Calculated properties

compound & space group & case & functional & remark & result & lab value \\
\hline
BeZnSi2As4 & I-4 & - & HSE06 & - & calculated smallest direct gap 1.773 eV; hole mass (harmonic mean over directions) 0.224 m_e & - \\
Ba2OTe & P4/nmm & - & HSE06 & - & calculated smallest direct gap 2.660 eV & optical gap = 2.93 eV (for light polarised perpendicular to c, at an unstated temperature, by optical absorption, on a thin flake of a single crystal) \\
SnCuLiMgS$_{4}$ & I-4, #82 & +1% equibiaxial strain in (001) & HSE06 & - & calculated smallest direct gap 2.260 eV; energy relative to the unstrained cell 0.861 meV/atom; mean in-plane stress, positive in tension 0.632 GPa & - \\
Al$_{2}$PSb & Pmc2$_{1}$, #26 & - & PBEsol & - & calculated smallest direct gap 0.751 eV & - \\
PdSeO4 & C2/c & +2.4% uniaxial strain along [100] & DD-RSH-CAM & - & calculated smallest direct gap 5.668 eV & - \\
antiperovskite Sr$_{3}$NSb & Pm-3m, #221 & -3% equibiaxial strain in (001) & HSE06 & - & calculated smallest direct gap 0.714 eV & unstrained Sr3NSb (Pm-3m): band gap = 1.15 eV (powder, diffuse reflectance) \\
AlInN$_{2}$ & I-42d, #122 & [001] axis strained uniaxially by -0.5% & AM05 & - & calculated smallest direct gap 1.417 eV & Al0.5In0.5N (alloy, wurtzite, P63mc): optical gap = 2.56 eV (film, sputtered on sapphire, degenerate n-type 10^20-10^21 cm-3, Burstein-Moss shifted) \\
HfTeSe & C2/m, #12 & - & HSE06+D3(BJ) & doubtful: the gap is so narrow that the bands may be crossed or inverted & calculated smallest direct gap 0.365 eV & - \\